{"compound": "GaSiPN4", "space_group": "R3, rhombohedral", "method": "r²SCAN", "total magnetic moment per atom [μB per atom]": 0.00}
{"compound": "Ba2GeS4", "space_group": "Pnma", "method": "r2SCAN with the gap of HSE06, with independent particles", "193 nm k value of the film": 1.38, "thin-film refractive index (n) at λ = 193 nm": 2.75}
{"compound": "CaSnO3", "space_group": "Cmcm", "method": "r²SCAN", "shear modulus G [GPa]": 78, "Young's modulus [GPa]": 200, "observed": "CaSnO3 (Pnma): shear modulus = 89.3 GPa (powder, ultrasonic interferometry)"}
{"compound": "LaTa3O6", "space_group": "P6322, hexagonal", "method": "HSE06", "remark": "without LO-TO splitting", "highest optical phonon frequency at Γ [1/cm]": 694}